{"compound": "tetragonal IrNa3B", "space_group": "P4/nmm", "method": "r²SCAN", "shear modulus [GPa]": 19, "Young's modulus [GPa]": 44}
{"compound": "LiVRuSi", "space_group": "P4/nmm", "method": "r²SCAN", "shear modulus [GPa]": 71, "Young's modulus [GPa]": 163}
{"compound": "rhombohedral NbTlI6", "space_group": "R3", "method": "r2SCAN+rVV10", "shear modulus [GPa]": 6, "Young's modulus [GPa]": 15}
{"compound": "rhombohedral GeSiAs", "space_group": "R-3m", "method": "r2SCAN+D4", "shear modulus [GPa]": 30, "Young's modulus [GPa]": 72}
{"compound": "monoclinic Y3CO", "space_group": "C2/m", "method": "r²SCAN", "shear modulus [GPa]": 66, "Young's modulus [GPa]": 161}
{"compound": "orthorhombic MoWO4", "space_group": "Cmmm", "method": "r2SCAN+U", "shear modulus [GPa]": 92, "Young's modulus [GPa]": 245}
{"compound": "tetragonal WAl2N4", "space_group": "I-42d", "method": "r²SCAN", "shear modulus [GPa]": 82, "Young's modulus [GPa]": 214}
{"compound": "tetragonal Ni3H2Se", "space_group": "I4/mmm", "method": "GGA-PBEsol", "shear modulus [GPa]": 37, "Young's modulus [GPa]": 93}
{"compound": "monoclinic CuNi4Hf2", "space_group": "C2/m", "method": "r²SCAN", "shear modulus [GPa]": 57, "Young's modulus [GPa]": 155}
{"compound": "orthorhombic NbTiLiO5", "space_group": "Cmc21", "method": "r²SCAN", "shear modulus [GPa]": 60, "Young's modulus [GPa]": 157}
{"compound": "Mn3Si", "space_group": "Pm-3m", "method": "r²SCAN", "shear modulus [GPa]": 101, "Young's modulus [GPa]": 245}
{"compound": "orthorhombic magnesium silicon arsenide", "space_group": "C222", "method": "r²SCAN", "shear modulus [GPa]": 32, "Young's modulus [GPa]": 82}
{"compound": "Pb2GeO6", "space_group": "P321", "method": "r²SCAN", "shear modulus [GPa]": 68, "Young's modulus [GPa]": 178}
{"compound": "tetragonal Ba2LiC3F", "space_group": "P4/mbm", "method": "r²SCAN", "shear modulus [GPa]": 31, "Young's modulus [GPa]": 80}
{"compound": "orthorhombic HfScTe3", "space_group": "Imm2", "method": "r²SCAN", "shear modulus [GPa]": 34, "Young's modulus [GPa]": 81}
{"compound": "orthorhombic IrOsBaB2", "space_group": "Fdd2", "method": "r²SCAN", "shear modulus [GPa]": 67, "Young's modulus [GPa]": 177}
{"compound": "tetragonal ZnHg3S4", "space_group": "I-42m", "method": "r2SCAN+rVV10", "shear modulus [GPa]": 17, "Young's modulus [GPa]": 47}
{"compound": "hexagonal Pt3V", "space_group": "P63/mmc", "method": "r²SCAN", "shear modulus [GPa]": 76, "Young's modulus [GPa]": 208}
{"compound": "trigonal Al4Zr7C10", "space_group": "P-3m1", "method": "r²SCAN", "shear modulus [GPa]": 155, "Young's modulus [GPa]": 373}
{"compound": "tetragonal NiBaRa2O4", "space_group": "P4/nmm", "method": "r2SCAN+U", "shear modulus [GPa]": 36, "Young's modulus [GPa]": 94}
{"compound": "CaAgBi", "space_group": "P63mc", "method": "r2SCAN+rVV10", "shear modulus [GPa]": 28, "Young's modulus [GPa]": 72}
{"compound": "LiCd3", "space_group": "Pm-3m", "method": "r²SCAN", "shear modulus [GPa]": 14, "Young's modulus [GPa]": 38}
{"compound": "rhombohedral PaNaO3", "space_group": "R-3c", "method": "r2SCAN+rVV10", "shear modulus [GPa]": 49, "Young's modulus [GPa]": 129}
{"compound": "calcite-type indium(III) borate", "method": "r2SCAN+rVV10", "shear modulus [GPa]": 78, "Young's modulus [GPa]": 205}
{"compound": "cubic Sn2Ac2O7", "space_group": "Fd-3m", "method": "r²SCAN", "shear modulus [GPa]": 77, "Young's modulus [GPa]": 199}
{"compound": "trigonal WV2O6", "space_group": "P321", "method": "r2SCAN+U", "shear modulus [GPa]": 86, "Young's modulus [GPa]": 225}
{"compound": "tetragonal TiSc4N5", "space_group": "I4/m", "method": "GGA-PBEsol", "shear modulus [GPa]": 178, "Young's modulus [GPa]": 426}
{"compound": "rhombohedral Al2Zn2Y3Si4As", "space_group": "R3m", "method": "r²SCAN", "shear modulus [GPa]": 49, "Young's modulus [GPa]": 123}
{"compound": "trigonal NbZrS4", "space_group": "P-3m1", "method": "r2SCAN+rVV10", "shear modulus [GPa]": 29, "Young's modulus [GPa]": 71}
{"compound": "YB2C2", "space_group": "Pbam", "method": "GGA-PBEsol", "shear modulus [GPa]": 148, "Young's modulus [GPa]": 351, "experimental value": "YB2C2 (P4/mbm): shear modulus = 87 GPa (polycrystal), Young's modulus = 207 GPa (polycrystal)"}
{"compound": "hexagonal Hg3Mg2Ca3", "space_group": "P63/mcm", "method": "r²SCAN", "shear modulus [GPa]": 21, "Young's modulus [GPa]": 52}
{"compound": "Co", "space_group": "Fm-3m", "method": "r²SCAN", "shear modulus [GPa]": 107, "Young's modulus [GPa]": 276, "experimental value": "Young's modulus = 199.7 GPa (β (fcc), 298 K); Co (P63/mmc): shear modulus = 79 GPa"}